Q: What does vdW-DF-cx give for a 2D sheet of GeSb2Se4 (biaxial in-plane strain ε = -1.6%) (remark: doubtful)?
A: The EA is 4.44 eV.

Task: estimate the PBE+D3(BJ) result for WMoSe3Te (space group P3m1) (-0.8% uniaxial strain along [0001]).
Answer: V/N 20.7 Å^3/atom

Q: What does MEAM (force field) give for C3Si2 (space group R3m) (+0.5% biaxial strain in the (0001) plane)?
A: The V/N is 8.9 Å^3/atom.

Q: What does MACE-MPA-0 (machine-learned potential) give for AlCu2InO4 (space group P-3m1, No. 164)?
A: The lowest zone-centre optic mode frequency (negative when imaginary) is 48.39 cm⁻¹.

Q: What does DFT (LDA) give for Al2InN3 (space group P-3m1, No. 164) (+2% isotropic strain within the (0001) plane)?
A: The hole effective mass (harmonic mean over directions) is 0.789 m_0.

Task: estimate the PET-OMat-S (machine-learned potential) result for AlCu (space group P4/mmm) (-1.5% uniaxial strain along [110]).
Answer: lowest zone-centre optic mode frequency (negative when imaginary) 204.9 cm⁻¹

Q: What does GFN1-xTB (tight binding) give for BC8 tin (under uniaxial strain of -2% in the [001] direction)?
A: The V/N is 29.9 Å^3/atom.
Experiment gives unstrained Sn (I41/amd) a volume of 27.05 Å³/atom (diffraction).

Q: What does DFT-PBEsol give for Ga4InP2Sb3 (space group R3m, No. 160) (+0.75% isotropic strain within the (0001) plane)?
A: The V/N is 26.5 Å^3/atom.

Task: estimate the DFT-PBEsol result for TiTa2NbC4 (space group C2/m) (+1% uniaxial strain along [100]).
Answer: D(E) averaged from about 0.2 eV below to about 0.2 eV above E_F 0.321 states/eV per atom, ΔE vs. the undeformed cell 1.532 meV atom⁻¹ and uniaxial stress (tension positive) 4.789 GPa

Q: What does DFT-PBEsol give for SrRuO3 (space group Imma)?
A: The V/N is 11.9 Å^3/atom.
In experiments on SrRuO3 (Pnma), the volume is 12.08 Å³/atom (diffraction).

Task: estimate the PBE+D3 result for B3InN4 (space group Pmm2, No. 25) (remark: doubtful: it includes the strain energy of another functional's geometry).
Answer: enthalpy of formation -0.09 eV per atom

Q: What does DFT-PBE give for Ba2NbO6Sb (space group P4/mmm, No. 123)?
A: The enthalpy of formation is -2.35 eV per atom.

Task: estimate the MACE-MPA-0 (machine-learned potential) result for Si2TiV (space group Pmm2, No. 25) (remark: without LO-TO splitting).
Answer: highest Γ-point phonon frequency 381 cm⁻¹

Q: What does HSE06@PBE give for AlInN2 (space group P3m1, No. 156) (under uniaxial strain of +0.75% in the [0001] direction)?
A: The calculated E_g is 2.02 eV.
When Al0.5In0.5N (alloy, wurtzite, P63mc) is measured, the optical gap is 2.56 eV (film, sputtered on sapphire, degenerate n-type 10^20-10^21 cm-3, Burstein-Moss shifted).

Q: What does DFT-PBE give for CdS (cadmium sulphide) (space group P63mc, No. 186) (keeping the CdSe lattice)?
A: The modulus of rigidity (Hill average) is 18.38 GPa, the Hill-averaged Young's modulus is 45.11 GPa, the single-crystal elastic constant C11 is 53.98 GPa, the single-crystal elastic constant C12 is 17.22 GPa and the single-crystal elastic constant C13 is 12.11 GPa.
When unstrained CdS (P63mc) is measured, the Young's modulus is 45 GPa and the C13 is 51 GPa. When unstrained CdS (greenockite, P63mc) is measured, the C11 is 86.5 GPa (single crystal, 298 K). When unstrained CdS (hexagonal, P63mc) is measured, the shear modulus is 15 GPa (293 K, polycrystal average from single-crystal data). When unstrained CdS (wurtzite, P63mc) is measured, the C12 is 53.3 GPa.

Q: What does vdW-DF2 give for Mo3ReS8 (space group Imm2, No. 44)?
A: The D(E) averaged from about 0.4 eV below to about 0.4 eV above E_F is 0.281 states/eV per atom.